Simulation summary

When a freestanding sheet of NiClI (in-plane strain: +1.2%, biaxial) is calculated with PBEsol (remark: doubtful), the largest local spin magnetic moment μ_spin is 1.318 Bohr magnetons and the E_strained − E_unstrained is 1.606 meV/atom.

We ran rSCAN on a sheet of BiSbTe3 (remark: doubtful) and found that its conduction band minimum below the vacuum level is 3.86 eV.

When In2GeHfO7 (space group Cm) (+1.5% (001) biaxial strain) is calculated with PBEsol, the atomic volume is 14.2 Å^3/atom.

We ran PBE on a sheet of VSSe and found that its largest local spin magnetic moment μ_spin is 0.958 Bohr magnetons.

When AlBN2 (space group R3m) (pressure: 10 GPa) is calculated with rev-vdW-DF2, the atomic volume is 8.0 Å^3/atom.

We ran PBE+D3 on LiSbS2 (space group R-3m) and found that its Θ_D (elastic) is 338.7 K.

When HfZr3O8 (space group P1) (-4.5% (001) biaxial strain) is calculated with GW (G0W0 from PBEsol), the calculated band gap is 5.63 eV.

When ThGd (space group Pm-3m) is calculated with PBEsol (remark: not the ground state), the largest local spin magnetic moment μ_spin is 7.061 Bohr magnetons.

When lead zirconate titanate 50/50 (Pb2ZrTiO6) (space group P4/mmm) is calculated with PBE (remark: doubtful: it includes the strain energy of another functional's geometry), the heat of formation is -2.33 eV per atom.

When BiSbSe3 (space group R3m) is calculated with PET-OMAD-S+D3(BJ) (machine-learned potential) (remark: without LO-TO splitting), the ω_max(Γ) is 199 cm⁻¹.

We ran PBE+D3(BJ) on WMoSe4 (space group P-3m1) and found that its atomic volume is 19.8 Å^3/atom.

When MgBi2TiO6 (space group R3) is calculated with LDA, the atomic volume is 12.0 Å^3/atom.

We ran GW (G0W0 from PBE) on B3 magnesium telluride (pressure: 3 GPa) and found that its calculated lowest direct bandgap is 3.929 eV. In the lab, MgTe (F-43m) at ambient pressure shows a band gap of 3.6 eV.

We ran rev-vdW-DF2 on Sn2AsBr (space group Pmn21) (-2% (010) biaxial strain) and found that its d_max from Br to its first coordination shell is 2.916 angstrom and its out-of-plane strain ε_⊥ for the (010) orientation is 1.265 %.

We ran PBEsol on sodium magnesium trifluoride (NaMgF3) (space group Pm-3m) and found that its atomic volume is 12.0 Å^3/atom. In the lab, NaMgF3 (Pnma) shows a volume of 11.16 Å³/atom (75 K, diffraction).

When δ′-LiAl3 (space group Pm-3m) is calculated with CHGNet 0.3.0 (machine-learned potential) (remark: without LO-TO splitting), the ω_max(Γ) is 325 cm⁻¹.